* Heusler TiFe2Sn [Fm-3m, no. 225]: DFT (LDA) average DOS within approximately ±0.2 eV of the Fermi level 0.290 states/eV per atom, ⟨vF⟩ 1.578 10⁵ m/s
* TiAg2 [P6/mmm]: OFR2 computed Eg 0.00 eV
* LiAgSe [F-43m, no. 216]: DFT-PBEsol E_f -0.56 eV/atom
* Li3OI [Pm-3m, no. 221]: DFT-PBEsol harmonic average of the effective mass of holes over crystal directions 0.892 mₑ, polycrystalline shear modulus in the Voigt-Reuss-Hill approximation 34.62 GPa, Young's modulus (Voigt–Reuss–Hill average) 83.83 GPa, C11 79.15 GPa, C12 32.89 GPa
* Hf6N2O [P-31m, no. 162], under 7.5 GPa pressure: HISS computed Eg 0.00 eV
* Au5In [P-6m2]: DFT-PBEsol ρλ along the c-axis 10.54 10⁻¹⁶ Ω m²
* SrMg2Cu2 [Fmmm, no. 69]: DFT-HSE06 atomic volume 22.9 A^3/atom
* CaNiSi3 [I4mm, no. 107]: SevenNet-0 (machine-learned potential) atomic volume 16.3 A^3/atom
* Cs2SeI4 [I4/mmm, no. 139], (001) biaxial strain, ε = -3%: r2SCAN+D4 static εr 7.1
* Sr2PdGa3 [P-6m2, no. 187]: DFT-HSE06 (remark: doubtful: it includes the strain energy of another functional's geometry) E_f -0.61 eV/atom
* NaBaAgSnS4 [I-4, no. 82]: DFT-PBEsol harmonic average of the effective mass of holes over crystal directions 1.044 mₑ, polycrystalline shear modulus in the Voigt-Reuss-Hill approximation 14.80 GPa, Young's modulus (Voigt–Reuss–Hill average) 39.55 GPa, C11 75.61 GPa, C12 37.37 GPa
* Nb3Sb [Pm-3n, no. 223]: PET-OMAD-S (machine-learned potential) atomic volume 18.0 A^3/atom [experiment: volume 18.24 Å³/atom (diffraction)]
* ZrTaW2Ge2 [P4mm, no. 99]: DFT-r2SCAN computed Eg 0.00 eV
* Mg3ZnO4 [R-3m, no. 166], -1.5% uniaxial deformation along [0001]: rigid-ion Morse (force field) E_strain 1.793 meV atom⁻¹, tension-positive uniaxial stress -4.032 GPa
* CsIrSe2 [P63/mmc], on the lattice of CsIrS2: SOGGA11 (remark: doubtful) static εr 12.3
* B5P4Sb [Imm2, no. 44]: DFT-r2SCAN mass per unit volume 3.895 g/cm3, average nearest-neighbour interatomic distance 1.982 Å, lattice parameter along the a axis 3.302 Å, b lattice parameter 16.54 Å, cell length c 4.679 Å, mean bond length between the B site and its 4 nearest neighbours 2.029 Å
* Sc4SnB2Se [P-6m2, no. 187]: DFT-PBEsol E_f -0.65 eV/atom
* K2Na2SiO4 [C2/m, no. 12]: SevenNet-l3i5+D3(BJ) (machine-learned potential) lowest optical phonon frequency at Γ (imaginary shown as negative) -277.5 1/cm
* LiScRhSb [F-43m]: PET-MAD-S 1.6 (machine-learned potential) atomic volume 16.6 A^3/atom
* Ca2InSn [P4/mmm, no. 123]: DFT-PBEsol (remark: without LO-TO splitting) ω_max(Γ) 208 1/cm
* K3Lu3Se2S4 [C2/m, no. 12]: mBEEF atomic volume 26.1 A^3/atom
* RbCrSe2 [R3m, no. 160]: DFT (LDA) total magnetic moment per atom 0.75 μB per atom
* fluorite-type AuIn2, +1.6% [111] uniaxial strain, lateral dimensions fixed: DFT-r2SCAN average nearest-neighbour interatomic distance 2.858 Å, shortest Au–neighbor distance in the first coordination shell 2.858 Å, maximum distance from Au to its first-shell neighbors 2.875 Å
* AgNiIn3 [P3m1, no. 156]: DFT-PBEsol lowest optical phonon frequency at Γ (imaginary shown as negative) 75.04 1/cm, ρab (phonon-limited, 300 K) 9.460 μΩ-cm, phonon-limited electrical resistivity ρc at 300 K 14.44 μΩ-cm, total EPC strength λ 0.243, electron mean free path λ (300 K) 15.90 nm
* HfThCl8 [I-4m2, no. 119], (110) in-plane biaxial strain of +1.5%, no out-of-plane cell relaxation: GAM mean high-frequency relative permittivity 3.900, long-wavelength index of refraction (isotropic average) 1.975
* SrMg2Zn2 [C2/m, no. 12]: DFT-PBEsol longitudinal wave speed cL in a polycrystal 3.899 km s⁻¹, transverse sound velocity vt of the polycrystalline aggregate 1.996 km s⁻¹, θD from elastic constants 229.6 K
* TiRh2Al3 [Pm, no. 6]: DFT-r2SCAN atomic volume 14.6 A^3/atom
* Hf3MoCN3 [Pm-3m]: MACE-MPA-0 (machine-learned potential) longitudinal wave speed cL in a polycrystal 6.205 km s⁻¹, transverse sound velocity vt of the polycrystalline aggregate 3.398 km s⁻¹, θD from elastic constants 499.6 K
* NaS3 [Imm2, no. 44]: DFT-HSE06 (remark: without LO-TO splitting) ω_max(Γ) 590 1/cm
* ScGaAl2N4 [Pmm2], -1% biaxial strain in the (001) plane: DFT-r2SCAN atomic volume 11.5 A^3/atom
* VTe2 [P-3m1, no. 164]: PBEsol+DMFT maximum long-time d-shell magnetic moment in the paramagnetic phase 1.224 Bohr magnetons, largest instantaneous d-shell moment m_inst 2.204 Bohr magnetons, effective mass enhancement 2.234
* Au2Se2BrCl [P1, no. 1]: rVV10 highest phonon frequency at q = 0 for the cell used in the calculation 292.2 1/cm, formation energy referenced to the P-1 phases of AuSeCl and AuSeBr 0.151 meV atom⁻¹